Calculated properties

PBE predicts that CSi₃ [No. 156] has a density of states N(E) averaged over approximately EF ± 0.2 eV of 0.216 states/eV per atom and a Fermi velocity averaged over the Fermi surface of 4.922 10⁵ m/s.
PET-MAD-S 1.6 (machine-learned potential) gives HfZr [No. 166] an E_form of 0.06 eV/atom.
PBEsol predicts that the (110) surface of Fe2PtPd [Pmmm] (8.7 Å film) has a total magnetic moment per atom of 1.69 μB per atom.
SevenNet-0 (machine-learned potential) gives CdZn₃Se₃Te [No. 8] a K0 of 47 GPa.
r²SCAN+D3(BJ) predicts that CdZnCl₄ [No. 12] (remark: doubtful: it includes the strain energy of another functional's geometry) has an E_form of -1.36 eV/atom.
PET-OMat-S+D3(BJ) (machine-learned potential) gives NiClI [R3m] a K0 of 46 GPa.
PBE+rVV10L gives 4H-Ag [P63/mmc] a volume of 17.4 Å3/atom. In the lab, Ag (P63/mmc) shows a volume of 18.04 Å³/atom (diffraction).
PBEsol gives the (010) facet of BaSrRh₄Ge₄ [No. 12] (4.2 Å film) an average nearest-neighbour interatomic distance of 2.540 Å, a z_max − z_min of the slab's atomic positions of 2.296 Å and a shortest nearest-neighbor distance of 2.382 Å.